WS2, sheet, +2% biaxial strain in its plane by PET-OMat-S+D3(BJ) (machine-learned potential) (remark: without LO-TO splitting) → top zone-centre optical mode 423 cm^-1
cubic NbFe<sub>3</sub> in Fm-3m, on the lattice of NbW3 by SevenNet-l3i5 (machine-learned potential) (remark: without LO-TO splitting) → top zone-centre optical mode 51 cm^-1
CoTe in P63/mmc by PET-OMat-S (machine-learned potential) (remark: without LO-TO splitting) → top zone-centre optical mode 216 cm^-1
zinc blende BP in F-43m by SCAN (remark: without LO-TO splitting) → top zone-centre optical mode 837 cm^-1; vs experiment: highest zone-centre phonon = 794 cm⁻¹ (zinc blende, 300 K, Raman scattering)
rock salt NaF in Fm-3m by PBE+D3(BJ) (remark: without LO-TO splitting) → top zone-centre optical mode 253 cm^-1; vs experiment: highest zone-centre phonon = 250.5 cm⁻¹
LaLuO3 in P3m1 by SevenNet-l3i5 (machine-learned potential) (remark: without LO-TO splitting) → top zone-centre optical mode 509 cm^-1
trigonal Al<sub>3</sub>PAs<sub>2</sub> in P3m1, -1.2% biaxial strain in the (0001) plane by DFT-PBEsol (remark: without LO-TO splitting) → top zone-centre optical mode 431 cm^-1
1T-HfSe<sub>2</sub>, +1.5% biaxial strain in the (0001) plane by SevenNet-0+D3(BJ) (machine-learned potential) (remark: without LO-TO splitting) → top zone-centre optical mode 200 cm^-1
pyrite-type CdS<sub>2</sub> in Pa-3 by PET-MAD-S 1.6 (machine-learned potential) (remark: without LO-TO splitting) → top zone-centre optical mode 484 cm^-1
hexagonal CdIn<sub>2</sub>SnO<sub>6</sub> in P-6m2 by MACE-MPA-0 (machine-learned potential) (remark: without LO-TO splitting) → top zone-centre optical mode 600 cm^-1
TiSSe, 2D form, +2% biaxial strain in its plane by DFT-PBEsol (remark: without LO-TO splitting) → top zone-centre optical mode 354 cm^-1
tetragonal ordered Sc<sub>0.75</sub>In<sub>0.125</sub>Al<sub>0.125</sub>N in P-42m by PET-OMAD-S (machine-learned potential) (remark: without LO-TO splitting) → top zone-centre optical mode 671 cm^-1
trigonal CuZn<sub>3</sub>O<sub>4</sub> in P3m1 by MACE-MPA-0 (machine-learned potential) (remark: without LO-TO splitting) → top zone-centre optical mode 491 cm^-1
tetragonal Co<sub>2</sub>IrSi<sub>6</sub> in I4/mmm by SevenNet-0 (machine-learned potential) (remark: without LO-TO splitting) → top zone-centre optical mode 378 cm^-1
anatase TiO<sub>2</sub>, -3% biaxial strain in the (110) plane by PET-OMat-S (machine-learned potential) (remark: without LO-TO splitting) → top zone-centre optical mode 628 cm^-1; vs experiment: unstrained TiO2 (anatase, I41/amd): highest zone-centre phonon = 639 cm⁻¹ (powder, Raman)
trigonal ordered Hg<sub>0.5</sub>Cd<sub>0.5</sub>Se in P3m1 by DFT-PBEsol (remark: without LO-TO splitting) → top zone-centre optical mode 182 cm^-1